DFT results

PbSi₅ (space group C2/m) (+3% equibiaxial strain in (010), other strain components zero) was studied in PET-OMat-S (machine-learned potential), where its E_strain equals 19.82 meV per atom and its mean in-plane stress (negative in compression) equals 4.244 GPa.

Within PBEsol, C15 LuAl₂ is found to have a density of states N(E) averaged over approximately EF ± 0.2 eV of 0.584 states/eV per atom, an arithmetic mean of the Voigt and Reuss shear moduli of 67.64 GPa, a VRH-averaged elastic modulus E of 161.4 GPa, an elastic stiffness coefficient c11 of 190.6 GPa, an elastic stiffness coefficient c12 of 36.26 GPa and an elastic stiffness coefficient c44 of 61.94 GPa.

Within r2SCAN, NiAl9 (space group P-6m2) is found to have a density of states N(E) averaged over approximately EF ± 0.2 eV of 0.365 states/eV per atom.

YLaAl₂O₆ (space group P3̄m1) was studied in SevenNet-l3i5 (machine-learned potential), where its elastic stiffness coefficient c44 equals 111.1 GPa, its Poisson's ratio from the Hill-averaged bulk and shear moduli equals 0.345, its polycrystalline longitudinal sound velocity equals 6.827 km/s, its transverse sound velocity vt of the polycrystalline aggregate equals 3.323 km/s and its elastic Debye temperature θD equals 474.1 K.

ScAlBN₃ (space group P3m1) was studied in r2SCAN, where its calculated E_gap equals 3.03 eV.

Within PET-OMAD-S (machine-learned potential), Al₂Se₃ (space group P6₁) is found to have an E_f of -0.81 eV per atom. When Al2Se3 (phase not stated) is measured, the formation enthalpy is -135 kcal/mol, or -1.17 eV/atom (298 K).

Within MACE-MPA-0 (machine-learned potential), cubic ZrN (uniaxial [001] strain of +1.5%) is found to have a minimum optical phonon frequency ω_min at the Γ point (imaginary modes negative) of 387.5 cm^-1.

Within PBEsol, NiCu₂Al (space group P2/m) (biaxially strained by +1.2% in the (010) plane) is found to have a cell volume per atom of 11.9 A^3/atom.

Within PET-MAD-S 1.6 (machine-learned potential), ThPt₂Si₂ (space group I4/mmm) (biaxially strained by -3.6% in the (100) plane) is found to have a cell volume per atom of 17.0 A^3/atom.

Within MACE-MPA-0 (machine-learned potential), Ca₂AlTaO₆ (space group P4/mmm) is found to have a compression modulus of 180 GPa.

Within PBE, TiTa₂Nb₂N₅ (space group C2/m) (+3% equibiaxial strain in (010), other strain components zero) is found to have a density of states N(E) averaged over approximately EF ± 0.2 eV of 0.372 states/eV per atom.

Within PBE, Pb2STe (space group Pm) is found to have a cell volume per atom of 33.2 A^3/atom.

Al₃BN₄ (space group Pm) (at a pressure of 2 GPa) was studied in PBE, where its maximum first-shell bond length around aluminum equals 1.953 Å and its relative change in volume ΔV/V0 equals -0.914 %.

Within PBEsol, gamma-Si3N4 (space group Fd-3m) is found to have a relative energy E_rel (reference: P63/m structure) of 76.76 meV per atom.

MgSn2Zn3Se6 (space group P31m) was studied in PET-OMat-S+D3(BJ) (machine-learned potential), where its E_f equals -0.53 eV per atom.

Within EAM (force field), Co₃Fe (space group Pm3̄m) (in the Pt₃Fe lattice) is found to have a compression modulus of 78 GPa.

Within r2SCAN+rVV10, PbZnSeTe (space group P3m1) is found to have a cell volume per atom of 33.2 A^3/atom.

Within GFN1-xTB (tight binding), Ga2Al5As5Sb2 (space group R3m) is found to have a cell volume per atom of 23.6 A^3/atom.

GaSbP2 (space group P-4m2) was studied in PET-OMAD-S (machine-learned potential) (remark: doubtful: the cell is unstable against strain in DFT), where its elastic stiffness coefficient c11 equals 68.94 GPa, its elastic stiffness coefficient c12 equals 23.39 GPa, its elastic stiffness coefficient c13 equals 45.98 GPa, its elastic stiffness coefficient c33 equals 126.1 GPa and its elastic stiffness coefficient c44 equals -21.86 GPa.

Within PBE, MnZn (space group Pm3̄m) (remark: not the ground state) is found to have a cell volume per atom of 13.4 A^3/atom. When it is measured, the volume is 14.47 Å³/atom (diffraction).

InAlS₃ (space group Cm) was studied in B3LYP, where its calculated E_gap equals 2.33 eV.

TlGaBi₂ (space group P4̄m2) was studied in PBEsol, where its ρ equals 10.35 g/cc, its average nearest-neighbor distance ⟨dNN⟩ equals 3.231 Å, its unit-cell edge length a equals 4.784 Å, its unit-cell edge length c equals 4.850 Å and its average Tl-site bond length (12 nearest neighbors) equals 3.401 Å.

Within PBE, La₃YO₆ (space group R3̄) (biaxially strained by -1% in the (0001) plane) is found to have a unit-cell edge length a of 10.06 Å, a unit-cell edge length c of 11.98 Å, a ρ of 5.703 g/cc, an average nearest-neighbor distance ⟨dNN⟩ of 2.318 Å, a minimum first-shell coordination distance d_min of O of 2.275 Å and a maximum first-shell bond length around oxygen of 2.539 Å.

Within PBE, an atomically thin sheet of LuNbN₂Br₂ (in the ScNbN₂Br₂ lattice) (remark: doubtful) is found to have an ionization potential (IP) of 6.63 eV.